First-principles data

HSE06 run on BiGaS3 (Pm, no. 6) finished: theoretical band gap = 2.68 eV
r2SCAN run on CaLaCoCuGe2N2 (Pmm2, no. 25) (remark: the magnetic order is undecided) finished: total magnetic moment per atom = 0.00 μB per atom
r2SCAN run on TaSiSb (P4/nmm, no. 129), (001) surface (remark: on (001), next to Sb and Ta) finished: r2SCAN E_act for surface dissociation of H2 (gas-phase initial state) = 1.07 eV, ETS(H2 dissociation, r²SCAN) = 1.07 eV, r2SCAN energy of H2 fragments coadsorbed on neighboring sites = 0.64 eV
HSE06 run on RbKAl2Ta2O6F6 (Imm2, no. 44) finished: theoretical band gap = 5.92 eV
r2SCAN run on ZnBe3O4 (I-42m, no. 121) finished: formation enthalpy = -2.56 eV atom⁻¹
HSE06 run on Ba6Zn6Ge6O23(O2) (P1, no. 1) finished: theoretical smallest direct band-gap energy Eg,dir = 4.70 eV, theoretical fundamental gap including spin–orbit effects = 4.69 eV
r2SCAN run on K2HfO3 (Pnma, no. 62), He_i (remark: in a cell of 24 atoms) finished: binding energy for single-He insertion = -0.54 eV, ΔV on adding one He atom = 8.3 Å3
r2SCAN+rVV10 run on RaAc11Sb4Te8 (P-3m1, no. 164) finished: total magnetic moment per atom = 0.00 μB per atom
r2SCAN run on IrPdGa2 (Fm-3m) finished: crystallographic density Dx = 12.78 g/cm³, ΔE vs. competing phases = 97 meV atom⁻¹, cohesive energy (E_coh) = 4.68 eV atom⁻¹, N(EF) = 0.50 per eV per atom
r2SCAN run on Zr2Fe3Ni (P1, no. 1) finished: mean formation energy of a set of vacancies = 1.86 eV
r2SCAN+rVV10 run on HgBe2Se3 (Cc, no. 9) finished: formation enthalpy = -0.67 eV atom⁻¹
r2SCAN run on MnFe2Al2 (Cmmm, no. 65) finished: highest magnetic moment on any atom = 3.32 μ_B, μ_0M_s = 0.00 T, abs(P(EF)) = 0.00 %, energy change from FM to the most stable non-FM ordering = -24 meV per magnetic atom
RPBE run on Fe2P (P-62m, no. 189), (11-21) surface finished: RPBE-calculated hydrogen adsorption energy ΔE_H* = -0.58 eV, OH adsorption energy (RPBE) = -0.29 eV, H adsorption energy minus OH adsorption energy (RPBE) = -0.28 eV
HSE06 run on Gd2BeO4 (Pnma, no. 62) finished: theoretical band gap = 5.35 eV
r2SCAN run on Pt2Ga (Fm-3m), (111) surface finished: vacuum work function = 5.24 eV
HSE06 run on Fe2O3 (Pbcn) finished: cell volume per atom = 15.9 Å3/atom [experiment: Fe2O3 (R-3c): volume = 10.06 Å³/atom (diffraction)]
r2SCAN run on Fe4Co3Pt (Im-3m, no. 229) finished: theoretical band gap = 0.00 eV
r2SCAN run on LiAl2TaW2N6 (Cmcm, no. 63) finished: crystallographic density Dx = 10.49 g/cm³, ΔE vs. competing phases = 27 meV atom⁻¹, cohesive energy (E_coh) = 6.28 eV atom⁻¹
r2SCAN run on LaNd2O4 (R-3m, no. 166) finished: formation enthalpy = -3.38 eV atom⁻¹
r2SCAN run on NbSb2 (C2/m, no. 12) finished: formation enthalpy = -0.32 eV atom⁻¹
PBEsol run on LiNbO3-type FeScO3 (R3c, no. 161) (remark: the magnetic order is undecided) finished: highest magnetic moment on any atom = 3.37 μ_B, μ_0M_s = 0.00 T [experiment: ordered moment = 3.71 μB (for Fe, roughly, at 5 K)]
r2SCAN+U run on CdNiIn6V8O32 (P2/m, no. 10) finished: crystallographic density Dx = 4.65 g/cm³, ΔE vs. competing phases = 41 meV atom⁻¹
HSE06 run on Na3LaH2O2 (I4/mmm, no. 139) finished: total magnetic moment per atom = 0.00 μB per atom
r2SCAN run on CaLa2ZrO6 (P21/c) finished: cell volume per atom = 14.6 Å3/atom